Formula & Symmetry & System & Method & Remark & Highest-frequency Γ mode without LO–TO splitting [1/cm] & experimental value \\
\hline
MnFe3 & Pmm2 & - & GGA-PBEsol & without LO-TO splitting & 323 & - \\
B2 AlCo & - & - & PET-OMAD-S (machine-learned potential) & without LO-TO splitting & 336 & - \\
Cd5S3Se2 & R3m & +2% biaxial strain in the (0001) plane, other dimensions held & GGA-PBEsol & without LO-TO splitting & 276 & - \\
rhombohedral In$_{4}$PAs$_{2}$Sb & R3m & - & PET-MAD-S 1.6 (machine-learned potential) & without LO-TO splitting & 308 & - \\
tetragonal Ga$_{2}$InP$_{2}$As & I-4m2 & - & GFN1-xTB (tight binding) & without LO-TO splitting & 337 & - \\
rhombohedral LaNaO$_{2}$ & R-3m & - & GGA-PBEsol & without LO-TO splitting & 416 & - \\
B1 InN & - & - & r2SCAN+rVV10 & without LO-TO splitting & 297 & InN (F-43m): highest zone-centre phonon 457 cm⁻¹ (film, Raman scattering) \\
orthorhombic WHf & Cmmm & - & GGA-PBEsol & without LO-TO splitting & 156 & - \\
cubic SnZrSrPbO$_{6}$ & F-43m & - & rVV10 & without LO-TO splitting & 792 & - \\
monoclinic Ga$_{3}$PAs$_{2}$ & Cm & [010] axis strained by +2%, remaining dimensions unchanged & GGA-PBE & without LO-TO splitting & 329 & - \\
CdCuSn2O6 & R3 & - & MACE-MPA-0 (machine-learned potential) & without LO-TO splitting & 552 & - \\
calcite-type InBO$_{3}$ & - & - & GGA-PBEsol & without LO-TO splitting & 1222 & - \\
Na2HgO2 & I4/mmm & - & GGA-PBE & without LO-TO splitting & 596 & - \\
monoclinic SiI$_{3}$ & C2/m & lattice parameters set to SiBr$_{3}$ values & DFT-LDA & without LO-TO splitting & 528 & - \\
TlI & F-43m & - & GGA-PBE & without LO-TO splitting & 60 & TlI (CsCl type, Pm-3m): zone-centre TO phonon 52 cm⁻¹ \\
EuAl4 & I4/mmm & - & PET-OMat-S (machine-learned potential) & without LO-TO splitting & 380 & - \\
FeSi-type OsSi & P213 & - & GGA-PBEsol & without LO-TO splitting & 477 & - \\
monoclinic Ni$_{3}$IrSi$_{4}$ & Pm & - & MACE-MPA-0 (machine-learned potential) & without LO-TO splitting & 393 & - \\
Hf2TiMoO8 & Cm & - & CHGNet 0.3.0 (machine-learned potential) & without LO-TO splitting & 780 & - \\
rhombohedral Pd$_{3}$Li$_{2}$SC$_{8}$ & R-3m & - & MACE-MPA-0 (machine-learned potential) & doubtful: it relaxed to a cell whose proportions differ from the given one's by over 8%; without LO-TO splitting & 962 & - \\
tetragonal ordered Mg$_{0.5}$Hg$_{0.5}$I$_{2}$ & P-4m2 & biaxially strained by +1.5% in the (001) plane, cell otherwise fixed & PBE+D3(BJ) & without LO-TO splitting & 291 & - \\
hexagonal ordered W$_{0.5}$Mo$_{0.5}$S$_{2}$ & P-6m2 & pressure: 1.5 GPa & PBE+D3(BJ) & without LO-TO splitting & 471 & - \\
tetragonal Ge$_{2}$Si & I-4m2 & - & PET-MAD-S 1.6 (machine-learned potential) & without LO-TO splitting & 398 & - \\
InGa3Al2N6 & P-4m2 & -0.75% biaxial strain in the (110) plane & GGA-PBE & without LO-TO splitting & 753 & - \\
SnGe3 & P-3m1 & - & PET-OMAD-S (machine-learned potential) & without LO-TO splitting & 264 & - \\
trigonal ordered In$_{0.5}$Ga$_{0.5}$N & P3m1 & +1.5% strain applied along the [1-100] axis & GGA-PBEsol & without LO-TO splitting & 641 & - \\
orthorhombic Bi$_{2}$ZnCa$_{2}$ & Ibam & - & PBE+D3(BJ) & without LO-TO splitting & 195 & - \\
tetragonal YGe$_{2}$TaO$_{8}$ & I-4m2 & - & MACE-MPA-0 (machine-learned potential) & without LO-TO splitting & 846 & - \\
Pb2Si3C5 & P3m1 & - & PET-OMat-S (machine-learned potential) & without LO-TO splitting & 838 & - \\
B2 AlRu & - & +3% (001) biaxial strain & GGA-PBE & without LO-TO splitting & 292 & - \\
HfSSe & P3m1 & - & PBE+D3(BJ) & without LO-TO splitting & 304 & - \\
trigonal In$_{2}$SSe$_{2}$ & P-3m1 & - & PBE+D3(BJ) & without LO-TO splitting & 223 & - \\